Simulation summary

HSE06+BSE predicts that rhombohedral InLuB<sub>2</sub>O<sub>6</sub> in R-3, #148 (remark: doubtful) has a binding energy of the lowest Q = 0 exciton of 0.698 eV and a refractive index n at 589 nm with electron-hole interaction of 1.923. HSE06+BSE gives monoclinic LiClF<sub>2</sub> in C2/m, #12 a binding energy of the lowest Q = 0 exciton of 2.877 eV. HSE06+BSE gives monoclinic MoHgO<sub>4</sub> in C2/c, #15 a binding energy of the lowest Q = 0 exciton of 0.613 eV and a refractive index n at 589 nm with electron-hole interaction of 2.385. Experiment gives HfO2 (phase not stated) a refractive index of 1.95 (infrared). HSE06+BSE gives anatase HfO<sub>2</sub> a binding energy of the lowest Q = 0 exciton of 0.576 eV, a lowest dipole-allowed exciton energy of 5.748 eV and a refractive index n at 589 nm with electron-hole interaction of 2.074. When unstrained Al2O3 (R-3c) is measured, the exciton binding is 0.13 eV (from a model of the critical points, by vacuum ultraviolet spectroscopy). When unstrained Al2O3 (sapphire, R-3c) is measured, the refractive index is 1.755 (single crystal, at 1010 nm, slightly birefringent). HSE06+BSE predicts that theta-Al2O3 in C2/m (-0.5% uniaxial strain along [010]) has a binding energy of the lowest Q = 0 exciton of 0.550 eV, a lowest dipole-allowed exciton energy of 6.337 eV and a refractive index n at 589 nm with electron-hole interaction of 1.773. HSE06+BSE predicts that orthorhombic TlK<sub>2</sub>Cl<sub>3</sub> in Immm, #71 (+0.5% biaxial strain in the (100) plane) (remark: doubtful: the k-points may have missed a band edge, or a crossing of bands) has a binding energy of the lowest Q = 0 exciton of 1.220 eV, a lowest dipole-allowed exciton energy of 3.714 eV and a refractive index n at 589 nm with electron-hole interaction of 1.993. HSE06+BSE predicts that monoclinic SnCaCl<sub>4</sub> in C2/m, #12 has a binding energy of the lowest Q = 0 exciton of 0.720 eV and a refractive index n at 589 nm with electron-hole interaction of 2.172. G0W0+BSE gives HfZr2TiO8 in I-42m a binding energy of the lowest Q = 0 exciton of 0.642 eV, a lowest dipole-allowed exciton energy of 5.182 eV and a refractive index n at 589 nm with electron-hole interaction of 2.271. HSE06+BSE predicts that KRbH2I4 in I422 has a binding energy of the lowest Q = 0 exciton of 0.656 eV, a lowest dipole-allowed exciton energy of 4.157 eV and a refractive index n at 589 nm with electron-hole interaction of 2.125. In experiments on unstrained WCaO4 (tetragonal, I41/a), the refractive index is 1.92 (anisotropic). HSE06+BSE predicts that scheelite WCaO<sub>4</sub> (+1.5% biaxial strain in the (001) plane, other dimensions held) has a binding energy of the lowest Q = 0 exciton of 1.490 eV, a lowest dipole-allowed exciton energy of 4.567 eV and a refractive index n at 589 nm with electron-hole interaction of 2.033. HSE06+BSE gives orthorhombic SrO<sub>2</sub> in Cmcm, #63 (+1% biaxial strain in the (001) plane) a binding energy of the lowest Q = 0 exciton of 2.740 eV. HSE06+BSE gives KGaS2 in I4/mcm a binding energy of the lowest Q = 0 exciton of 0.603 eV and a refractive index n at 589 nm with electron-hole interaction of 2.308. HSE06+BSE predicts that monoclinic AsTaO<sub>4</sub> in Cm, #8 has a binding energy of the lowest Q = 0 exciton of 0.459 eV and a refractive index n at 589 nm with electron-hole interaction of 2.282. G0W0+BSE gives Cs2PbS2O8 in R-3m a binding energy of the lowest Q = 0 exciton of 1.186 eV, a lowest dipole-allowed exciton energy of 5.316 eV and a refractive index n at 589 nm with electron-hole interaction of 1.806. HSE06+BSE gives tetragonal AgLaBa<sub>2</sub>F<sub>8</sub> in I4/mmm, #139 (remark: doubtful) a binding energy of the lowest Q = 0 exciton of 2.535 eV and a refractive index n at 589 nm with electron-hole interaction of 1.583. G0W0+BSE gives monoclinic HgMgS<sub>2</sub> in C2/m, #12 a binding energy of the lowest Q = 0 exciton of 0.268 eV, a lowest dipole-allowed exciton energy of 3.153 eV and a refractive index n at 589 nm with electron-hole interaction of 2.676. HSE06+BSE predicts that tetragonal CHN in I4mm (at 1.5 GPa) has a binding energy of the lowest Q = 0 exciton of 3.820 eV, a lowest dipole-allowed exciton energy of 5.466 eV and a refractive index n at 589 nm with electron-hole interaction of 1.687. HSE06+BSE gives orthorhombic SiSSe in Ima2, #46 (+2% biaxial strain in the (010) plane) a binding energy of the lowest Q = 0 exciton of 1.105 eV and a refractive index n at 589 nm with electron-hole interaction of 2.243. HSE06+BSE predicts that elpasolite InNaCs<sub>2</sub>Cl<sub>6</sub> has a binding energy of the lowest Q = 0 exciton of 0.930 eV and a refractive index n at 589 nm with electron-hole interaction of 1.847. HSE06+BSE predicts that tetragonal VYO<sub>4</sub> in P4/nbm, #125 has a binding energy of the lowest Q = 0 exciton of 1.188 eV. G0W0+BSE predicts that triclinic LiCsTeBrCl<sub>5</sub> in P1, #1 has a binding energy of the lowest Q = 0 exciton of 1.421 eV, a lowest dipole-allowed exciton energy of 3.944 eV and a refractive index n at 589 nm with electron-hole interaction of 1.899. HSE06+BSE gives MgSeO4 in Pmn21 a binding energy of the lowest Q = 0 exciton of 1.660 eV, a lowest dipole-allowed exciton energy of 4.460 eV and a refractive index n at 589 nm with electron-hole interaction of 1.828. HSE06+BSE gives AlVO4 in P2/c (at 3 GPa) a binding energy of the lowest Q = 0 exciton of 0.452 eV and a lowest dipole-allowed exciton energy of 2.414 eV. HSE06+BSE gives cubic Li<sub>6</sub>PO<sub>5</sub>I in F-43m, #216 a binding energy of the lowest Q = 0 exciton of 0.723 eV, a lowest dipole-allowed exciton energy of 6.230 eV and a refractive index n at 589 nm with electron-hole interaction of 1.856. HSE06+BSE gives rhombohedral HgBa<sub>2</sub>O<sub>3</sub> in R-3m, #166 a binding energy of the lowest Q = 0 exciton of 0.956 eV and a refractive index n at 589 nm with electron-hole interaction of 2.061. G0W0+BSE predicts that scheelite VScO<sub>4</sub> (-1.5% biaxial strain in the (001) plane) has a binding energy of the lowest Q = 0 exciton of 0.777 eV, a lowest dipole-allowed exciton energy of 3.673 eV and a refractive index n at 589 nm with electron-hole interaction of 2.397. HSE06+BSE predicts that orthorhombic BS in Fmm2, #42 (on the lattice of BSe) has a binding energy of the lowest Q = 0 exciton of 0.476 eV, a lowest dipole-allowed exciton energy of 3.135 eV and a refractive index n at 589 nm with electron-hole interaction of 2.588. HSE06+BSE predicts that tetragonal AlB<sub>4</sub>N<sub>5</sub> in I-4m2, #119 (at 7.5 GPa) has a binding energy of the lowest Q = 0 exciton of 0.383 eV and a refractive index n at 589 nm with electron-hole interaction of 2.146. HSE06+BSE predicts that bcc SF<sub>6</sub> in Im-3m, #229 (at 4 GPa) has a binding energy of the lowest Q = 0 exciton of 4.245 eV, a lowest dipole-allowed exciton energy of 7.061 eV and a refractive index n at 589 nm with electron-hole interaction of 1.434. HSE06+BSE gives monoclinic Li<sub>5</sub>KF<sub>6</sub> in C2/m, #12 a binding energy of the lowest Q = 0 exciton of 2.182 eV, a lowest dipole-allowed exciton energy of 7.498 eV and a refractive index n at 589 nm with electron-hole interaction of 1.490. HSE06+BSE predicts that tetragonal NbGaSr<sub>2</sub>O<sub>6</sub> in I4/m, #87 has a binding energy of the lowest Q = 0 exciton of 1.050 eV and a refractive index n at 589 nm with electron-hole interaction of 2.134. HSE06+BSE gives monoclinic Na<sub>4</sub>H<sub>2</sub>O<sub>2</sub>BrCl in Pm, #6 (-3% uniaxial strain along [010], other dimensions held) a binding energy of the lowest Q = 0 exciton of 0.775 eV, a lowest dipole-allowed exciton energy of 4.014 eV and a refractive index n at 589 nm with electron-hole interaction of 1.772.